Task: estimate the r²SCAN result for C54 Al2Ru (ε_biax = +2% in the (001) plane).
Answer: theoretical smallest direct gap 1.284 eV

Task: estimate the LDA result for monoclinic Pt3CrSe8 in C2/m.
Answer: theoretical band gap 0.0 eV

Q: What does r²SCAN give for Pb2Ge3C in Cm?
A: The shortest distance from Pb to its first shell of neighbours is 2.319 Å and the longest distance from Pb to its first shell of neighbours is 2.405 Å.

Q: What does PBEsol give for trigonal Rh3Fe2Ge in P-3m1?
A: The density of states within about 0.4 eV of the Fermi level is 0.951 states/eV per atom, the spin polarisation near the Fermi level is -61.76 % and the largest spin moment on one atom is 2.975 μB.

Task: estimate the r²SCAN result for rhombohedral InCsI3 in R-3 (ε_biax = -1.5% in the (0001) plane).
Answer: energy relative to the unstrained cell 1.747 meV/atom and mean in-plane stress, positive in tension -0.415 GPa

Q: What does r²SCAN give for YbIn in Pm-3m?
A: The density is 8.913 g/cm³.

Task: estimate the HSE06 result for orthorhombic GaZnF5 in Immm.
Answer: theoretical band gap 6.4 eV

Q: What does r²SCAN give for tetragonal ZrSc2Cd in P4/mmm?
A: The density is 5.315 g/cm³, the mean distance to the nearest neighbour is 3.119 Å, the lattice constant a is 3.297 Å, the lattice constant c is 8.434 Å and the mean distance from the Cd site to its 12 nearest neighbours is 3.162 Å.

Q: What does PBEsol give for hexagonal SnAlRu3Y in P6/mmm?
A: The formation energy is -0.2 eV/atom.

Q: What does r²SCAN give for tetragonal GeTe2 in P41212?
A: The formation energy is 0.0 eV/atom.

Task: estimate the r2SCAN+D3(BJ) result for 3R-TaSe2 in R3m (8 GPa).
Answer: volume 20 Å³/atom
When TaSe2 (P63/mmc) at ambient pressure is measured, the volume is 21.58 Å³/atom (diffraction).

Q: What does MS-PBEl give for FeCo6Ge in P-6m2 (remark: doubtful: it includes the strain energy of another functional's geometry)?
A: The formation energy is 0.0 eV/atom.

Task: estimate the HSE06 result for tetragonal Hg2Cd2MgSe5 in I-4m2.
Answer: volume 29 Å³/atom

Task: estimate the HSE06+D3 result for rhombohedral C3H12AlN in R3m (+3.6% biaxial (11-20) strain at constant perpendicular cell length).
Answer: electron effective mass 1.63 m_e

Q: What does EAM (force field) give for monoclinic PdPtNi6 in Cm?
A: The bulk modulus is 192 GPa.

Task: estimate the BEEF-vdW result for ScTiPt in P-62m (remark: doubtful: it includes the strain energy of another functional's geometry).
Answer: formation energy -0.8 eV/atom

Task: estimate the PBEsol result for orthorhombic Co5Cu in Cmmm (ε_biax = +1.5% in the (100) plane).
Answer: volume 11 Å³/atom

Q: What does r²SCAN give for monoclinic CuNaRbP in P21/m?
A: The electron effective mass is 0.27 m_e.

Task: estimate the HSE06 result for orthorhombic SnSeTe in I212121 (remark: doubtful: two programs disagree under PBEsol).
Answer: lattice constant c 10.82 Å

Q: What does r²SCAN give for ScW5 in C2/m?
A: The mean distance from the W site to its first shell of neighbours is 2.934 Å.

Q: What does PBEsol give for hexagonal FeMnGe in P63/mmc?
A: The lattice constant a is 4.044 Å, the lattice constant c is 4.952 Å, the density is 8.684 g/cm³, the mean distance to the nearest neighbour is 2.382 Å, the shortest distance from Fe to its first shell of neighbours is 2.335 Å and the longest distance from Fe to its first shell of neighbours is 2.643 Å.
Experimentally, it has a = 4.104, c = 5.224 Å (Ni2In type).

Task: estimate the HSE06 result for tetragonal Sb2CrO2S3 in I4/mmm (↑↓↑↓ spin stacking of (101) planes).
Answer: density of states within about 0.4 eV of the Fermi level 0.295 states/eV per atom and largest spin moment on one atom 2.875 μB

Task: estimate the r²SCAN result for Sn6Ge5Pb in P3m1.
Answer: density 5.824 g/cm³, mean distance to the nearest neighbour 2.666 Å, lattice constant a 4.393 Å, lattice constant c 21.89 Å and mean distance from the Pb site to its 4 nearest neighbours 2.851 Å

Task: estimate the PBEsol result for monoclinic WRe4Ta2 in C2/m.
Answer: elastic Debye temperature 369.0 K